## monoclinic Ru2CuNi [P2/m, No. 10], at 5 GPa
DFT-PBE results
density of states within about 0.2 eV of the Fermi energy: 1.231 states/eV per atom
Fermi velocity averaged over the Fermi surface: 3.428 10⁵ m/s

## β-tin Si [I41/amd, No. 141]
revPBE+D3(BJ) results
volume: 14.3 Å3/atom
measured: Si (Fd-3m): volume = 20.02 Å³/atom (diffraction)

## monoclinic Mo2SeTe3 [P21/m, No. 11], +2.25% shear strain between [001] and [010]
r2SCAN+D3(BJ) results
density of states within about 0.4 eV of the Fermi energy: 0.290 states/eV per atom
E_strained − E_unstrained: 0.717 meV atom⁻¹
shearing stress (τ): 0.416 GPa

## akimotoite (MgSiO3) [R-3], +2% uniaxial strain along [0001], other dimensions held
r2SCAN+rVV10 results
E_strained − E_unstrained: 4.032 meV atom⁻¹
axial stress under uniaxial loading (tensile positive): 7.282 GPa

## cubic NbN [Fm-3m, No. 225]
DFT-PBEsol results
density of states within about 0.2 eV of the Fermi energy: 0.479 states/eV per atom
VRH shear modulus G: 136.9 GPa
E_VRH: 361.6 GPa
elastic stiffness coefficient c11: 715.2 GPa
elastic stiffness coefficient c12: 146.2 GPa
elastic stiffness coefficient c44: 79.86 GPa
measured: shear modulus = 165 GPa (Voigt average of elastic constants measured by neutron scattering), Young's modulus = 360 GPa (cubic, 298 K), C11 = 608 GPa (295 K, neutron scattering), C12 = 134 GPa (295 K, neutron scattering), C44 = 117 GPa (295 K, neutron scattering)

## tetragonal MoCrNi2 [P4/mmm, No. 123], +2.4% biaxial strain in the (001) plane, other dimensions held
DFT-PBE results
remark: doubtful
density of states within about 0.2 eV of the Fermi energy: 1.265 states/eV per atom
Fermi velocity averaged over the Fermi surface: 2.829 10⁵ m/s
E_strained − E_unstrained: 21.65 meV atom⁻¹
mean in-plane stress (negative in compression): 11.21 GPa

## Mo4SeTe7 [Pm], +3% biaxial strain in the (001) plane, other dimensions held
GLLB-SC results
computed minimum direct energy gap: 0.910 eV

## rhombohedral WMoS4 [R3m, No. 160], +3% biaxial strain in the (0001) plane
DFT (LDA) results
remark: doubtful: the gap is so narrow that the bands may be inverted
hole effective mass (harmonic mean over directions): 0.533 m_0

## MnPt [P4/mmm]
LAK results
remark: doubtful: it relaxed to a cell whose proportions differ from the given one's by over 8%
volume: 15.5 Å3/atom
measured: volume = 14.66 Å³/atom (diffraction)

## 1T-PdSe2
rev-vdW-DF2 results
density of states within about 0.2 eV of the Fermi energy: 0.422 states/eV per atom
Fermi velocity averaged over the Fermi surface: 5.662 10⁵ m/s
directionally averaged bare plasma frequency: 5.049 eV
bare in-plane plasma frequency ωp,ab: 5.231 eV
free-carrier plasma energy in the c direction: 4.663 eV
ρ × λ (directional average): 13.63 10⁻¹⁶ Ω m²

## tetragonal SrAgNiAs2 [I-4m2, No. 119], +1% biaxial strain in the (001) plane
MACE-MPA-0 (machine-learned potential) results
lowest zone-center optical phonon frequency (negative if imaginary): -41.41 cm-1

## orthorhombic CoAl [Imma, No. 74]
MACE-MPA-0 (machine-learned potential) results
formation energy from the elements: -0.27 eV atom⁻¹
measured: CoAl (Pm-3m): formation enthalpy = -26.4 kcal/mol (298 K)

## tetragonal In5GaAs6 [P-4m2, No. 115], at 1.5 GPa
MACE-MPA-0 (machine-learned potential) results
lowest zone-center optical phonon frequency (negative if imaginary): 39.06 cm-1

## tetragonal InAlP2 [P-4m2, No. 115], +1.6% biaxial strain in the (001) plane
DFT (LDA) results
lowest zone-center optical phonon frequency (negative if imaginary): 101.2 cm-1

## tetragonal Cs2PbSnCl6 [P4/mmm, No. 123]
MACE-MPA-0 (machine-learned potential) results
VRH shear modulus G: 10.62 GPa
E_VRH: 27.53 GPa
elastic stiffness coefficient c11: 48.68 GPa
elastic stiffness coefficient c12: 9.17 GPa
elastic stiffness coefficient c13: 9.69 GPa
elastic stiffness coefficient c33: 47.69 GPa

## Na3As-type Na3Sb, +1.2% biaxial strain in the (11-20) plane
SevenNet-l3i5 (machine-learned potential) results
lowest zone-center optical phonon frequency (negative if imaginary): 39.03 cm-1

## hexagonal LuYN2 [P-6m2, No. 187], at 5 GPa
HSE06+D3(BJ) results
computed energy band gap: 1.53 eV

## hexagonal Ti2TaC2Si [P63mc, No. 186]
DFT-PBE results
a: 3.093 Å
unit-cell edge length c: 17.84 Å
ρ: 7.389 g cm⁻³
mean NN distance: 2.235 Å
minimum first-shell coordination distance d_min of Ti: 2.109 Å
longest Ti–X distance (X = first-shell neighbor): 2.199 Å

## tetragonal GeInSbS4 [I-4m2, No. 119]
PBE+SOC results
remark: doubtful
density of states within about 0.2 eV of the Fermi energy: 0.090 states/eV per atom

## monoclinic MnSnTa2O8 [C2/m, No. 12]
DFT-PBE results
volume: 15.2 Å3/atom

## orthorhombic GeSi2O6 [C222, No. 21], +3% uniaxial strain along [010]
rigid-ion Morse (force field) results
E_strained − E_unstrained: 4.477 meV atom⁻¹
axial stress under uniaxial loading (tensile positive): 3.296 GPa

## rhombohedral ReSSe [R3m, No. 160]
rev-vdW-DF2 results
density of states within about 0.2 eV of the Fermi energy: 0.761 states/eV per atom
Fermi velocity averaged over the Fermi surface: 3.198 10⁵ m/s
VRH shear modulus G: 22.59 GPa
E_VRH: 58.65 GPa
elastic stiffness coefficient c11: 130.8 GPa
elastic stiffness coefficient c12: 9.13 GPa

## monoclinic Zn2SSe [Cm, No. 8]
DFT-r2SCAN results
volume: 21.1 Å3/atom

## monoclinic Zn4AlVO8 [P2/m, No. 10], +1.6% uniaxial strain along [001]
MACE-MPA-0 (machine-learned potential) results
E_strained − E_unstrained: 1.497 meV atom⁻¹
axial stress under uniaxial loading (tensile positive): 2.842 GPa

## orthorhombic HfTiZr2O8 [Immm, No. 71], on the lattice of HfTiGe2O8
DFT-r2SCAN results
remark: without LO-TO splitting
top zone-centre optical mode: 980 cm-1

## rhombohedral TaCoAl4 [R-3m, No. 166]
PET-OMat-S (machine-learned potential) results
remark: without LO-TO splitting
top zone-centre optical mode: 369 cm-1

## trigonal Lu2ScGa9 [P-3m1, No. 164]
PET-MAD-S 1.6 (machine-learned potential) results
elastic stiffness coefficient c44: 53.08 GPa
VRH Poisson's ratio: 0.208
polycrystalline longitudinal sound velocity: 4.232 km s⁻¹
transverse elastic wave velocity in the polycrystal: 2.570 km s⁻¹
Debye temperature from elastic wave velocities: 324.8 K

## Hf2Ge2TeO [P4mm]
DFT-r2SCAN results
density of states within about 0.2 eV of the Fermi energy: 0.128 states/eV per atom

## tetragonal Ga2PAs [P-4m2, No. 115], +1% biaxial strain in the (100) plane, other dimensions held
DFT-PBE results
hole effective mass (harmonic mean over directions): 0.096 m_0
E_strained − E_unstrained: 2.313 meV atom⁻¹
mean in-plane stress (negative in compression): 1.663 GPa

## Na6AsPSe8 [P-4], +1.5% biaxial strain in the (001) plane
DFT-PBEsol results
a: 7.363 Å
unit-cell edge length c: 7.206 Å
ρ: 3.722 g cm⁻³
mean NN distance: 2.548 Å
minimum first-shell coordination distance d_min of P: 2.232 Å
longest P–X distance (X = first-shell neighbor): 2.232 Å

## rhombohedral Ge3Si7 [R3m, No. 160]
DFT (LDA) results
electron effective mass m*: 0.29 m_0

## tetragonal Ca2Cd3As3 [P4mm, No. 99], on the lattice of Ca2In3As3
DFT-PBE results
computed energy band gap: 0.00 eV